First-principles data

TiWCoCu in Pmmm | hybrid DFT (HSE06) | calculated E_g 0.0 eV
ordered MgYCuAs0.5P1.5 in #8 | MACE-MPA-0 (machine-learned potential) | transverse sound velocity v_t of the polycrystalline aggregate 2.900 km/s | θ_D from the mean sound velocity 355.6 K
Ga2NiV in #123 | hybrid DFT (HSE06) | elastic stiffness coefficient c13 146.7 GPa | elastic stiffness coefficient c33 209.0 GPa | elastic stiffness coefficient c44 108.2 GPa | Voigt-Reuss-Hill Poisson ratio ν_VRH 0.308 | polycrystalline longitudinal elastic wave velocity v_l 5.779 km/s | transverse sound velocity v_t of the polycrystalline aggregate 3.041 km/s
CoC2N2SeS in Cm | r²SCAN+rVV10 | magnetic moment 0.4 μ_B/atom
ReSSe in #12 | rVV10 | volume 19 Å³/atom
MgCN2 in #166, +1% equibiaxial strain in (11-20) | DFT (PBEsol) (remark: doubtful: two programs disagree under PBEsol) | average lattice thermal conductivity at room temperature 22.53 W/m·K | c-axis component of the lattice thermal conductivity tensor at room temperature 27.18 W/m·K | isotopically pure lattice thermal conductivity κ_pure at room temperature, averaged over x, y and z 23.26 W/m·K
TiV3C2 in P3m1 | SevenNet-0 (machine-learned potential) (remark: without LO-TO splitting) | top zone-centre optical mode 587 cm-1
TaZrSi in #139 | DFT (LDA) | volume 17 Å³/atom
Ca2HFCl2 in #115 | HSE12 | calculated E_g 6.0 eV
SnCuLaS3 in #11 | HSEsol | calculated smallest direct gap 2.160 eV
AuRaTeF in #129 | DFT (LDA) | ΔE_f -1.9 eV per atom
D03 Mn3Si, uniaxially strained by -2.4% along [001] | DFT (PBEsol) (remark: doubtful) | lowest zone-centre optic mode frequency (negative when imaginary) 226.4 cm-1
ZrSi3C4 in P-4m2 | DFT (PBEsol) (remark: doubtful) | static dielectric constant κ 16
NiAs-type BaO in #194 | rigid-ion Morse (force field) | volume 21 Å³/atom
Al7Ti in #225 | WC | density of states N(E) averaged over approximately E_F ± 0.2 eV 0.653 states/eV per atom
2H-GaP, +2.4% equibiaxial strain in (10-10) | PBEsol+D3(BJ) | energy relative to the unstrained structure 12.91 meV/atom | mean biaxial stress (tension positive) 4.202 GPa
ordered Na0.5Li0.5SnBr3 in #146 | PET-MAD-S 1.6 (machine-learned potential) | Voigt–Reuss–Hill shear modulus 3.41 GPa | aggregate Young's modulus Y (VRH) 8.61 GPa | elastic stiffness coefficient c11 15.09 GPa | elastic stiffness coefficient c12 7.53 GPa | elastic stiffness coefficient c13 2.90 GPa | elastic stiffness coefficient c33 6.11 GPa
Y2Ge2O7 in #12, +1% equibiaxial strain in (001) | hybrid DFT (HSE06) | calculated E_g 5.9 eV
Pt4VHf3 in #107 | DFT (r2SCAN) | ΔE_f -0.8 eV per atom
KAu2PSe4 in I222, at 1.5 GPa | evGW0@r²SCAN | calculated E_g 2.0 eV
InZrY in #194 | DFT (PBEsol) | bulk modulus B_0 79 GPa
ZnAuCaSr in #38 | HSE12 | calculated E_g 0.0 eV
MgCdZnO3 in R3m | SevenNet-l3i5+D3(BJ) (machine-learned potential) | bulk modulus B_0 116 GPa
ordered Mg0.875Cd0.125O in #166, using the Mg7ZnO8 cell parameters | DFT (r2SCAN) | mean nearest-neighbour distance 2.088 Å | mean distance between the cadmium site and the 6 closest atoms 2.291 Å
AlBP2 in #115, under 8 GPa | DFT (r2SCAN) | lowest zone-centre optic mode frequency (negative when imaginary) 188.8 cm-1
ordered In0.2Al0.8Sb0.2As0.8 in #160, -1% equibiaxial strain in (11-20) | HSEsol+SOC | calculated smallest direct gap 1.258 eV | energy relative to the unstrained structure 2.230 meV/atom | mean biaxial stress (tension positive) -1.460 GPa
Al3Fe4 in #139, uniaxially strained by +1.5% along [001] | MEAM (force field) (remark: without LO-TO splitting) | top zone-centre optical mode 358 cm-1
AlGaInN3 in #156 | vdW-DF-C09 (remark: doubtful) | harmonic average of the effective mass of holes over crystal directions 0.390 m_e
hexagonal WSi2 in #180, +2% equibiaxial strain in (10-10), other strain components zero | DFT (r2SCAN) (remark: without LO-TO splitting) | top zone-centre optical mode 399 cm-1 [experiment: WSi2 (I4/mmm): highest zone-centre phonon 450 cm⁻¹ (film, Raman scattering)]
ordered Ba0.5Sr0.5AgSb in #164 | DFT (r2SCAN) | elastic stiffness coefficient c33 56.77 GPa | elastic stiffness coefficient c44 26.04 GPa | Voigt-Reuss-Hill Poisson ratio ν_VRH 0.232 | polycrystalline longitudinal elastic wave velocity v_l 3.680 km/s | transverse sound velocity v_t of the polycrystalline aggregate 2.174 km/s | θ_D from the mean sound velocity 230.4 K
BaNiSn3 in I4mm, -1% biaxial strain in the (001) plane | r²SCAN+SOC | volume 25 Å³/atom
ordered Cs0.5Rb0.5I in #187 | PET-MAD-S 1.6 (machine-learned potential) | volume 54 Å³/atom